Computed values

Compound	Symmetry	Case	Theory	Result	measured
potassium indium tin sulfide KInSn2S6	C2/m	-	r2SCAN+rVV10	cell volume per atom 27.5 Å³/atom	-
silver calcium oxide Ag2CaO4	I4_1/a	-	GGA-PBE	E_f -0.97 eV/atom	-
LaMnPO	P4/nmm	-	r²SCAN	largest atomic magnetic moment 3.72 μB; saturation magnetization 0.00 T; FM stabilisation energy against the most favourable competing order -534 meV per magnetic atom	ordered moment 3.2 μB (ZrCuSiAs type, for Mn)
NaV2O2F5	I4/mmm	-	r2SCAN+rVV10	density ρ 3.64 g cm⁻³; energy relative to competing phases 63 meV atom⁻¹; atomization energy per atom 5.10 eV/atom	-
intermetallic LiCaGdSn	F-43m	-	r²SCAN	density ρ 5.04 g cm⁻³; energy relative to competing phases 95 meV atom⁻¹; atomization energy per atom 3.22 eV/atom; DOS at the Fermi level 0.47 per eV per atom	-
rubidium mercury bromide RbHgBr3	P4/mmm	-	r2SCAN+rVV10	magnetic moment 0.00 μ_B/atom	-
rubidium-intercalated graphite (RbC8)	-	-	r2SCAN+rVV10	cell volume per atom 13.2 Å³/atom	-
lithium yttrium antimonide Li6YSb3	Immm	-	HSE	calculated minimum vertical gap between the valence and conduction bands 0.69 eV	-
iridium nickel silicide Ir2NiSi	Pnma	-	r²SCAN	largest atomic magnetic moment 0.52 μB; saturation magnetization 0.00 T; magnitude of the spin polarization at the Fermi level 0.0 %; FM stabilisation energy against the most favourable competing order -4.9 meV per magnetic atom	-
CaSe7O15	Pm	-	r2SCAN+rVV10	cell volume per atom 14.3 Å³/atom	-
Heusler Ni2MnSn	-	double counting: fixed, kelvin: 600	PBEsol+DMFT at 600 K with a fixed double counting	proportion of states on the magnetic ions at the poorer edge of the DMFT band gap, defined as 0 if the gap is absent or set by a broad band 0.0 %	-
intermetallic YbCuGa3	C2/m	-	r²SCAN	magnetic moment 0.00 μ_B/atom	-
cesium ruthenium niobium telluride CsRuNb2Te6	P2_1/m	-	r2SCAN+rVV10	magnetic moment 0.00 μ_B/atom	-
gadolinium ruthenium boride GdRu3B2	P6/mmm	-	r²SCAN	density ρ 10.14 g cm⁻³; energy relative to competing phases 6 meV atom⁻¹; atomization energy per atom 6.37 eV/atom; DOS at the Fermi level 0.62 per eV per atom	-
RbPbBr3	R-3	-	HSE	calculated minimum vertical gap between the valence and conduction bands 4.40 eV	-
Heusler Co2FeGe	Fm-3m	-	GGA-PBE	magnetic moment 1.41 μ_B/atom	saturation moment per atom 1.42 μB (polycrystal, saturation magnetisation at 5 K)